Compound; Space group; System; experiment; Functional; Remark; Result
orthorhombic VB2O5; Amm2; -; -; r2SCAN+U; -; "density ρ 3.06 g/cm3; energy relative to the most stable decomposition products 86 meV/atom"
Cu2HgSiSe4; I-42m; -; -; hybrid DFT (HSE06); -; calculated band gap 0.93 eV
tetragonal InAl4Bi2Sb3; I-4m2; -; -; HSE06+D3; -; "calculated minimum direct band gap 1.16 eV; density ρ 5.55 g/cm3; energy relative to the most stable decomposition products 45 meV/atom"
hexagonal CoZn3; P-6m2; -; -; DFT (r2SCAN); -; enthalpy of formation 0.03 eV/atom
orthorhombic Zr3GeO; Cmcm; -; -; DFT (r2SCAN); -; enthalpy of formation -1.62 eV/atom
ferroselite (iron diselenide); -; -; -; DFT (r2SCAN); -; "shear modulus G 102 GPa; Young modulus 240 GPa"
CdGaAsS; Pmn21; -; -; r2SCAN+rVV10; -; "shear modulus G 30 GPa; Young modulus 79 GPa"
orthorhombic La3GaO6; Cmc21; -; -; DFT (r2SCAN); -; compression modulus 124 GPa
TaMo; P4/nmm; -; -; DFT (r2SCAN); -; net magnetization 0.00 μ_B/atom
trigonal InSiSe3; P-31m; -; -; r2SCAN+rVV10; -; enthalpy of formation -0.62 eV/atom
Ni2Cu8Al; I4/mmm; pair: Cu Ni; -; a learned potential, in random cells that it relaxed and DFT didn't; -; MLFF-predicted energy of ordering for MLFF-relaxed structures not relaxed in DFT 73 meV/atom
monoclinic Sr4LaPt2; C2/c; -; -; DFT (r2SCAN); -; enthalpy of formation -0.68 eV/atom
In3SnO6; Ia-3; -; -; DFT (r2SCAN); -; "density ρ 6.93 g/cm3; energy relative to the most stable decomposition products 82 meV/atom; cohesive energy 4.48 eV/atom; density of states at the Fermi level 0.08 per eV per atom"
Ta5NbRe4; P4/mmm; -; -; DFT (r2SCAN); -; enthalpy of formation -0.43 eV/atom
Cs2Sc(HPO3)2F; P-3m1; -; -; DFT (r2SCAN); -; enthalpy of formation -2.36 eV/atom
triclinic Be2Ga4Sn2SiO14; P1; -; -; hybrid DFT (HSE06); -; calculated band gap 4.49 eV
half-Heusler TiIrSb; F-43m; gap: HSE06, wavelength: 248, period: 100, width: 30, height: 150; -; r2SCAN with the gap of HSE06, with independent particles; -; "thin-film refractive index (n) at λ = 248 nm 3.14; film k at 248 nm 3.13"
hexagonal KNb3C2S2; P63/mmc; -; -; DFT (r2SCAN); -; "density ρ 5.42 g/cm3; energy relative to the most stable decomposition products 127 meV/atom; cohesive energy 6.08 eV/atom; density of states at the Fermi level 0.31 per eV per atom"
monoclinic LiMg2Be8AlN8; C2/m; gap: HSE06, wavelength: 589, thickness: 500; -; DFT (r2SCAN); -; calculated Kane energy at the minimum direct band gap 0.02 eV
orthorhombic InAlN2; Pna21; (320) facet; -; r2SCAN+rVV10; -; specific surface energy 2.14 J m⁻²
Ca5Ti4O13; Cmc21; -; -; DFT (r2SCAN); -; calculated band gap 2.85 eV
Cs2ZnPb; Cmcm; -; -; Slack's formula on r2SCAN's elastic constants; -; κL (Slack, 300 K) 0.1 W/(m·K)
plattnerite (lead dioxide); -; -; density 9.64 g/cm³ (plattnerite), cohesive energy 232 kcal/mol; DFT (r2SCAN); -; "density ρ 9.35 g/cm3; energy relative to the most stable decomposition products -38 meV/atom; cohesive energy 3.76 eV/atom; density of states at the Fermi level 0.05 per eV per atom"
tetragonal CsBa2SiO4F; I4/mcm; -; -; DFT (r2SCAN); -; "density ρ 5.45 g/cm3; energy relative to the most stable decomposition products 61 meV/atom; cohesive energy 5.50 eV/atom"
rhombohedral MgB2O4 (magnesium metaborate); R-3; -; -; hybrid DFT (HSE06); -; calculated band gap 7.95 eV
cubic Ag9GaTe3Se3; P213; temperature: 300; -; Boltzmann equation in PET-MAD, on a structure that the potential relaxed and DFT didn't; -; average phonon linewidth as a percentage of frequency at room temperature from a BTE calculation with a machine learning potential (MLP) 35.75 %
monoclinic NaLiCa4Sb2O2; P2/m; (001) facet; -; r2SCAN+rVV10; may be polar; specific surface energy 1.09 J m⁻²
rhombohedral MgRh2TiO6; R3; -; -; r2SCAN+U; -; "four-phonon contribution to the total scattering rate of heat-carrying phonons at room temperature (BTE, r2SCAN+U) 3.3 %; ratio of lattice thermal conductivity to linear thermal expansion coefficient at room temperature (r2SCAN+U) 3.09 MW/m"
orthorhombic Sc6Ti2O13; Amm2; -; -; DFT (r2SCAN); -; static dielectric constant κ 19.6
α-PbO2-type germanium dioxide; Pbcn; -; GeO2 (rutile-type, P42/mnm): highest zone-centre phonon 873 cm⁻¹ (300 K, micro-Raman spectroscopy); hybrid DFT (HSE06); without LO-TO splitting; highest Γ-point phonon frequency 834 1/cm
orthorhombic MgHf3N; Cmcm; -; -; DFT (r2SCAN); -; "density ρ 10.73 g/cm3; energy relative to the most stable decomposition products 99 meV/atom; cohesive energy 5.86 eV/atom; density of states at the Fermi level 0.52 per eV per atom"
tetragonal NbP (niobium phosphide); I41md; -; -; DFT (r2SCAN); -; "T_vis (daylight, 10 nm thick film) 22 %; −ε1/ε2 at 633 nm 0.00; reflectance R at λ = 633 nm 51 %; ΔR between polarizations at 633 nm 1 points; average interband ε2 from 800 to 2500 nm 27.3; volume-normalized absorption cross-section of a small spherical particle in water, averaged over λ = 700–1350 nm 3.9 μm² per μm³"